First-principles data

* ZrSSe in P3m1: LDA calculated band gap 0.31 eV [measured: ZrSSe (alloy, P-3m1): band gap = 1.32 eV (optical absorption)]
* In3O4Br in P4/mmm, same cell size and shape as In3O4Cl: PBE calculated band gap 0.00 eV
* Cd4SSeTe2 in Pm, at a pressure of 1 GPa: LDA calculated band gap 0.00 eV
* Hg3AsSe4I, ultrathin sheet, +2% equibiaxial in-plane strain: GLLB-SC calculated band gap 3.06 eV